{"compound": "As2In2O7Sr", "space_group": "R32", "method": "DFT-r2SCAN", "calculated rate of change of the minimum vertical gap with the natural logarithm of volume [eV]": -2.50, "bulk modulus [GPa]": 51.4}
{"compound": "copper selenophosphate", "space_group": "I-42m", "method": "DFT-r2SCAN", "calculated rate of change of the minimum vertical gap with the natural logarithm of volume [eV]": -3.24, "bulk modulus [GPa]": 72.3}
{"compound": "FeO24Sb3V6", "space_group": "R3", "method": "r2SCAN+U", "calculated rate of change of the minimum vertical gap with the natural logarithm of volume [eV]": -1.47, "slope of ln(magnetic moment) vs. ln(volume)": 0.00, "bulk modulus [GPa]": 33.6}
{"compound": "O6Sc2W", "space_group": "P321", "method": "DFT-r2SCAN", "calculated rate of change of the minimum vertical gap with the natural logarithm of volume [eV]": -1.62, "bulk modulus [GPa]": 171}
{"compound": "hexagonal LiZnSb", "space_group": "P63mc", "method": "DFT-r2SCAN", "calculated rate of change of the minimum vertical gap with the natural logarithm of volume [eV]": -0.61, "bulk modulus [GPa]": 51.2}
{"compound": "hafnium zirconate", "space_group": "I41md", "method": "DFT-r2SCAN", "calculated rate of change of the minimum vertical gap with the natural logarithm of volume [eV]": -0.90, "bulk modulus [GPa]": 188}
{"compound": "scandium orthovanadate", "space_group": "Cmcm", "observed": "ScVO4 (zircon, I41/amd): bulk modulus = 178 GPa (300 K, high-pressure powder XRD)", "method": "DFT-r2SCAN", "calculated rate of change of the minimum vertical gap with the natural logarithm of volume [eV]": -1.36, "bulk modulus [GPa]": 85.7}
{"compound": "MoS6Se2W3", "space_group": "P3m1", "method": "r2SCAN+rVV10", "calculated rate of change of the minimum vertical gap with the natural logarithm of volume [eV]": -2.08, "bulk modulus [GPa]": 40.7}
{"compound": "CaAlO(BO3)", "space_group": "Ccc2", "method": "DFT-r2SCAN", "calculated rate of change of the minimum vertical gap with the natural logarithm of volume [eV]": -5.27, "bulk modulus [GPa]": 93.5}
{"compound": "C24H20O4PRe", "space_group": "I-4", "method": "r2SCAN+rVV10", "calculated rate of change of the minimum vertical gap with the natural logarithm of volume [eV]": 0.15, "bulk modulus [GPa]": 13.4}
{"compound": "S2TbTl", "space_group": "R-3m", "method": "r2SCAN+rVV10", "remark": "4f levels left out", "calculated rate of change of the minimum vertical gap with the natural logarithm of volume [eV]": 4.79, "bulk modulus [GPa]": 52.7}
{"compound": "O8P2SrTi", "space_group": "C2/m", "method": "DFT-r2SCAN", "calculated rate of change of the minimum vertical gap with the natural logarithm of volume [eV]": -1.72, "bulk modulus [GPa]": 66.0}
{"compound": "barium platinate", "space_group": "P63mc", "method": "DFT-r2SCAN", "calculated rate of change of the minimum vertical gap with the natural logarithm of volume [eV]": -1.12, "bulk modulus [GPa]": 68.5}
{"compound": "B2F8V", "space_group": "C2/c", "method": "r2SCAN+U", "calculated rate of change of the minimum vertical gap with the natural logarithm of volume [eV]": -1.01, "slope of ln(magnetic moment) vs. ln(volume)": -0.01, "bulk modulus [GPa]": 7.7}
{"compound": "AuBi2O6Pd", "space_group": "P21/c", "method": "DFT-r2SCAN", "calculated rate of change of the minimum vertical gap with the natural logarithm of volume [eV]": 1.73, "slope of ln(magnetic moment) vs. ln(volume)": 1.35, "bulk modulus [GPa]": 81.1}
{"compound": "BaCu2O4", "space_group": "I41/a", "method": "DFT-r2SCAN", "calculated rate of change of the minimum vertical gap with the natural logarithm of volume [eV]": -1.07, "bulk modulus [GPa]": 110}
{"compound": "KBi3O4Br2", "space_group": "Amm2", "method": "DFT-r2SCAN", "calculated rate of change of the minimum vertical gap with the natural logarithm of volume [eV]": -1.21, "bulk modulus [GPa]": 38.3}
{"compound": "BaMgSe2", "space_group": "Cmcm", "method": "r2SCAN+rVV10", "calculated rate of change of the minimum vertical gap with the natural logarithm of volume [eV]": 4.07, "bulk modulus [GPa]": 42.9}
{"compound": "Ce3CuGeS7", "space_group": "P63", "method": "DFT-r2SCAN", "calculated rate of change of the minimum vertical gap with the natural logarithm of volume [eV]": 1.35, "slope of ln(magnetic moment) vs. ln(volume)": 0.18, "bulk modulus [GPa]": 63.6}
{"compound": "SiTe4Zn2", "space_group": "I-42m", "method": "r2SCAN+rVV10", "calculated rate of change of the minimum vertical gap with the natural logarithm of volume [eV]": 1.22, "bulk modulus [GPa]": 35.8}
{"compound": "O10Ru3Sr2", "space_group": "P-1", "method": "DFT-r2SCAN", "calculated rate of change of the minimum vertical gap with the natural logarithm of volume [eV]": 0.96, "slope of ln(magnetic moment) vs. ln(volume)": 0.89, "bulk modulus [GPa]": 61.7}
{"compound": "o'-phosphoric anhydride", "observed": "P2O5 (amorphous): bulk modulus = 25.3 GPa", "method": "r2SCAN+rVV10", "calculated rate of change of the minimum vertical gap with the natural logarithm of volume [eV]": -2.78, "bulk modulus [GPa]": 38.2}
{"compound": "Mg2MnSe3", "space_group": "Imm2", "method": "r2SCAN+rVV10", "calculated rate of change of the minimum vertical gap with the natural logarithm of volume [eV]": -3.42, "slope of ln(magnetic moment) vs. ln(volume)": 0.10, "bulk modulus [GPa]": 52.2}
{"compound": "GeSi", "space_group": "Pmma", "method": "DFT-r2SCAN", "calculated rate of change of the minimum vertical gap with the natural logarithm of volume [eV]": 1.25, "bulk modulus [GPa]": 84.5}